Calculated properties

[DFT-HSE06] B₆NP₄As (space group P3m1): calculated minimum direct band gap = 1.075 eV
[DFT-PBEsol] ilmenite-type CuVO₃ (space group R3̄), +4.5% [0001] uniaxial strain: calculated band-gap energy = 0.65 eV
[DFT-r2SCAN] ScAlGe (space group Cmcm): length of lattice vector a = 3.919 Å, b-axis length = 9.927 Å, unit cell dimension c = 5.512 Å, ρ_calc = 4.478 g cm⁻³, mean distance to the closest neighbouring atom = 2.694 Å [expt.: a = 3.934, b = 9.928, c = 5.519 Å (cell quoted from ICSD entry 608009, on the paper's own axes)]
[GW (G0W0 from PBE)] SnGe₃Se₃Te (space group Pm), [010], [100] shear strain component = +2.25%: calculated minimum direct band gap = 0.976 eV